[MEAM (force field)] Mn5Fe2Co3 in P4/mmm, -1% biaxial strain in the (100) plane: strain energy per atom = 0.512 meV atom⁻¹, average of the two in-plane principal stresses (tension taken as positive) = -0.654 GPa
[PBEsol] Sc₂GeSe in No. 63: cell volume per atom = 19.1 A^3/atom
[PBEsol] Pr₂Zr₂O₅S₂ in No. 139, 10 GPa: lattice parameter a = 3.867 Å, unit-cell edge length c = 23.41 Å, crystal density = 5.770 g/cm3, avg. NN distance r_NN = 2.216 Å, distance from sulfur to the closest atom in its first coordination shell = 2.764 Å, maximum first-shell S–neighbour separation r_max = 3.385 Å
[PET-MAD-S 1.6 (machine-learned potential)] PbSiCl₆ in No. 225: E_form = -1.11 eV atom⁻¹
[HSE06] chalcopyrite silver aluminium sulfide in No. 122, under biaxial strain of -1% in the (100) plane: theoretical minimum vertical band gap = 3.209 eV, strain energy per atom = 0.510 meV atom⁻¹, average of the two in-plane principal stresses (tension taken as positive) = -0.724 GPa [measured: unstrained AgAlS2 (chalcopyrite, I-42d): band gap 3.13 eV]
[r2SCAN] CaRuSi3 in Cmmm: E_form = -0.45 eV atom⁻¹
[HSE06] TaRuFeIn in No. 216: theoretical E_gap = 1.16 eV
[r2SCAN] SnSi3O8 in C2, +4.5% biaxial strain in the (001) plane: average of the two in-plane principal stresses (tension taken as positive) = 0.989 GPa
[r2SCAN] zircon lutetium orthovanadate: incompressibility = 151 GPa [measured: bulk modulus 147 GPa (powder, high-pressure X-ray diffraction in methanol-ethanol)]
[PBEsol] Cs₂IrBr₅ in No. 123: cell volume per atom = 36.0 A^3/atom
[LAK] Ag₅F₄I in No. 87 (remark: doubtful: it includes the strain energy of another functional's geometry): E_form = -1.23 eV atom⁻¹
[r2SCAN] CdCrRh2 in P4/mmm: avg. NN distance r_NN = 2.601 Å, ⟨d⟩ from the Cd site to its 14 NNs = 2.976 Å
[PET-OMAD-S (machine-learned potential)] La₄Ni₆Au₂SiGe₇ in No. 121, under biaxial strain of +2% in the (001) plane: cell volume per atom = 17.6 A^3/atom
[r2SCAN] Sr₃Ge₂O₇ in No. 63, at the lattice parameters of Sr₃Sn₂O₇: theoretical E_gap = 1.18 eV
[LDA] TaNiAgAl in No. 216: cell volume per atom = 14.5 A^3/atom
[SCAN+rVV10] B2 IrAl: theoretical E_gap = 0.00 eV
[HSE06+D3] Zr2Sn2S5Se3 in P3m1, at 2 GPa: theoretical E_gap = 1.17 eV
[PET-OMat-S+D3(BJ) (machine-learned potential)] ZrSiS in P4/nmm, -2% biaxial strain in the (110) plane (remark: without LO-TO splitting): maximum zone-center phonon frequency (no LO-TO splitting) = 403 cm⁻¹ [measured: unstrained ZrSiS (tetragonal PbFCl-type, P4/nmm): highest zone-centre phonon 347 cm⁻¹ (single crystal, 300 K, Raman spectroscopy)]
[HSE06] AgCo₂Sn₄ in No. 166 (remark: doubtful: it includes the strain energy of another functional's geometry): E_form = 0.14 eV atom⁻¹
[PBEsol] Fr₂Cu₂Br₃Cl₃ in No. 166: E_form = -1.06 eV atom⁻¹
[r2SCAN] Hf3Sn2 in P4/mbm: crystal density = 11.66 g/cm3, avg. NN distance r_NN = 2.875 Å, lattice parameter a = 7.566 Å, unit-cell edge length c = 3.845 Å, ⟨d⟩ from the Sn site to its 9 NNs = 2.944 Å
[r2SCAN] Cd₂CrAl₃O₈ in No. 166, at the lattice parameters of Zn₂CrAl₃O₈: largest on-site spin moment = 2.851 μ_B
[PET-OMat-S (machine-learned potential)] HfTi₂Cr₂N₅ in No. 166 (remark: not the ground state): wavenumber of the lowest-lying optical phonon at the Brillouin zone centre (negative if imaginary) = 86.94 cm⁻¹
[r2SCAN+rVV10] CoTeBr in No. 156: cell volume per atom = 23.5 A^3/atom
[PBEsol] ScBiS₃ in No. 2, ordered P-1 structure with 75% unlike-atom pairs: cell volume per atom = 24.0 A^3/atom
[HSE06] tantala in No. 59, uniaxial [100] strain of +1%: theoretical minimum vertical band gap = 4.075 eV [measured: unstrained Ta2O5 (Amm2): band gap 4.0 eV (powder, diffuse reflectance)]
[PET-OMat-S (machine-learned potential)] V₄Re₅ in No. 139 (remark: without LO-TO splitting): maximum zone-center phonon frequency (no LO-TO splitting) = 324 cm⁻¹
[WC] wurtzite lithium bromide: theoretical E_gap = 4.83 eV [measured: LiBr (Fm-3m): band gap 7.6 eV]
[r2SCAN+rVV10] SrPdFeAl₅ in No. 44: cell volume per atom = 18.5 A^3/atom
[HSE06] Sr₂HfSe₄ in No. 11: crystal density = 5.123 g/cm3, avg. NN distance r_NN = 2.662 Å, lattice parameter a = 7.273 Å, lattice constant b = 7.275 Å, unit-cell edge length c = 8.615 Å, cell angle beta (conventional cell) = 107.8 deg
[r2SCAN] Ti₄CoHg in No. 123: E_form = -0.21 eV atom⁻¹
[PBEsol] W₂Fe₃As in No. 194: cell volume per atom = 12.3 A^3/atom